Calculations on Au5GeSb (P4/mmm, No. 123) with r2SCAN yield a V/N of 20 Å³ per atom.
With SevenNet-0 (machine-learned potential), we obtain for intermetallic BaRh2Zn3 (P6/mmm, No. 191) (remark: doubtful: it relaxed to a cell whose proportions differ from the given one's by over 8%) a V/N of 20 Å³ per atom.
Calculations on Zn3Be3Se5Te (P3m1, No. 156) with GW (G0W0@r2SCAN) yield a theoretical band-gap energy of 3.2 eV.
Calculations on ScZr3C (Pm-3m) with PET-OMAD-S (machine-learned potential) (remark: without LO-TO splitting) yield a top zone-centre optical mode of 541 1/cm.
Calculations on Ti2HfNbRu4 (P4/mmm) with MACE-MPA-0 (machine-learned potential) yield a K0 of 197 GPa.
With HSE06, we obtain for α-PbO (uniaxially strained by +1.6% along [100], zero transverse strain) a theoretical band-gap energy of 2.0 eV. In experiments on unstrained PbO (tetragonal alpha-PbO (litharge), P4/nmm), the band gap is 1.8 eV (single crystal, reflectivity).
With B3LYP+SOC, we obtain for Ag4TiTe2S2 (C2, No. 5) a theoretical band-gap energy of 2.2 eV.
Calculations on Mg2CdZnO4 (P-4m2) (at 6 GPa) with PBEsol (remark: without LO-TO splitting) yield a top zone-centre optical mode of 637 1/cm.
With HSE06, we obtain for Ba4Zr3PbO12 (Im-3m) a theoretical direct band gap of 4.036 eV.
Calculations on MgLu3O (Pmmm) (on the lattice of MgSc3O) with r2SCAN yield an electron-phonon coupling constant λ of 0.444 and an electron mean free path (EMFP) at 300 K of 4.955 nm.
Calculations on Zn4S2SeTe (Cm, No. 8) with PBEsol yield a shear sound speed (polycrystalline) of 2.393 km/s and a θD from elastic constants of 284.1 K.
With BEEF-vdW, we obtain for zinc-blende HgTe ((001)-plane biaxial strain: -4.5%) a frequency of the lowest Γ-point optical mode (negative values denote imaginary frequencies) of 94.00 1/cm.
With HSE06, we obtain for WO2 (tungsten oxide) (Fm-3m, No. 225) a DOS near EF (about ±0.4 eV) of 1.112 states/eV per atom.
Calculations on InSbSe3 (P21/m) with vdW-DF-cx yield a theoretical band-gap energy of 0.0 eV. In experiments on InSbSe3 (α, orthorhombic), the band gap is 1.1 eV.
Calculations on La2FeZnO6 (lanthanum iron zinc oxide) (R-3, No. 148) with PBEsol yield a formation energy from the elements of -2.5 eV atom⁻¹.
With vdW-DF-cx, we obtain for SrMo2Ge2C (P4/mmm, No. 123) a theoretical band-gap energy of 0.0 eV.
With HSE06, we obtain for LuCoZn (Imma) a K0 of 106 GPa.
Calculations on MgCdAl4O8 (magnesium cadmium aluminum oxide) (F-43m, No. 216) with MACE-MPA-0 (machine-learned potential) yield a shear sound speed (polycrystalline) of 4.161 km/s and a θD from elastic constants of 637.3 K.
With LDA, we obtain for Cs4Ca2Te3S (Cm) (+3% shear strain between [001] and [010]) a strain-induced change in total energy of 0.213 meV atom⁻¹ and a σ_shear of 0.102 GPa.
Calculations on Ge2BiSbS5 (Cm, No. 8) with WC (remark: doubtful: it includes the strain energy of another functional's geometry) yield a formation energy from the elements of -0.3 eV atom⁻¹.
With HSE06, we obtain for perovskite BiInO3 (Pna21, No. 33) (+1.5% equibiaxial strain in (010), other strain components zero) a mean nearest-neighbour distance of 2.145 Å and a minimum first-shell distance around Bi of 2.132 Å.
Calculations on Mg7HgO8 (magnesium mercury oxide) (Cmmm, No. 65) with r2SCAN yield a calculated density of 5.144 g/cm3, a mean nearest-neighbour distance of 2.092 Å, a lattice parameter a of 6.124 Å, a unit cell dimension b of 12.22 Å, a unit-cell parameter c of 4.304 Å and a mean Hg-site bond distance (CN = 6) of 2.280 Å.
Calculations on Rb2Cu2SSe (Amm2) (on the lattice of Cs2Cu2SSe) with r2SCAN+D3(BJ)-ATM (remark: without LO-TO splitting) yield a top zone-centre optical mode of 395 1/cm.
Calculations on InAl5As6 (R3) with r2SCAN yield a θD from elastic constants of 365.1 K.
Calculations on BaCO3 (R3m, No. 160) ((0001)-plane biaxial strain: +0.5%) with PBEsol yield a strain-induced change in total energy of 0.218 meV atom⁻¹ and a direction-averaged in-plane stress σip (positive for tension) of 0.483 GPa.
Calculations on TiAgSn (P63/mmc) with HSE06 yield a theoretical band-gap energy of 0.0 eV.
With r2SCAN, we obtain for Sn3Ge8Pb (P3m1) a V/N of 27 Å³ per atom.
With SG4, we obtain for NiAs-type BaO (-2.4% uniaxial strain parallel to [1-100]) a strain-induced change in total energy of 2.774 meV atom⁻¹ and a uniaxial stress σ (positive in tension) of -1.705 GPa.
With r2SCAN, we obtain for Rb2VMnF6 (rubidium vanadium manganese fluoride) (Fm-3m, No. 225) a frequency of the lowest Γ-point optical mode (negative values denote imaginary frequencies) of 96.48 1/cm.
With PBEsol, we obtain for Au ((111)-plane biaxial strain: -1.5%) (remark: doubtful) a strain-induced change in total energy of 3.724 meV atom⁻¹.
Calculations on intermetallic ZrIrCoAl (F-43m, No. 216) with r2SCAN (remark: without LO-TO splitting) yield a top zone-centre optical mode of 284 1/cm.
With r2SCAN, we obtain for In4GaP4As (I-4m2, No. 119) (2 GPa) (remark: without LO-TO splitting) a top zone-centre optical mode of 351 1/cm.